With GFN1-xTB (tight binding), we obtain for tetragonal In2PAs (No. 115) (+1.5% biaxial strain in the (001) plane) a strain energy E_s of 2.262 meV per atom and an average in-plane normal stress (+ tensile, − compressive) of 0.891 GPa.
With B3LYP, we obtain for Cu2InScO4 (P-3m1) a calculated smallest direct gap of 3.202 eV.
Calculations on rock salt HfN (at 5 GPa) with PBE yield a volume of 12 Å^3/atom. Experimentally, HfN (Fm-3m) at ambient pressure has a volume of 11.53 Å³/atom (diffraction).
With PBE, we obtain for MnFe2Pt2Co7 (Pmm2) an electronic DOS in a window of about ±0.4 eV centered on the Fermi energy of 1.112 states/eV per atom, a spin polarization near the Fermi level of -47.32 % and a largest on-site spin moment of 3.306 μB.
With PBE+U, we obtain for K3NiF6 (P-1) a volume of 17 Å^3/atom.
Calculations on tetragonal tungsten molybdenum oxide (WMoO6) (No. 123) (at 3 GPa) with PET-OMat-S (machine-learned potential) yield a volume of 14 Å^3/atom.
Calculations on trigonal W3NbS7Se (No. 156) (+2% biaxial strain in the (0001) plane, other dimensions held) with PBE+D3(BJ) yield a strain energy E_s of 11.60 meV per atom and an average in-plane normal stress (+ tensile, − compressive) of 5.164 GPa.
Calculations on orthorhombic Hf2GeSiO8 (No. 35) with MACE-MPA-0 (machine-learned potential) (remark: without LO-TO splitting) yield a highest phonon wavenumber at q = 0 (without LO–TO splitting) of 829 1/cm.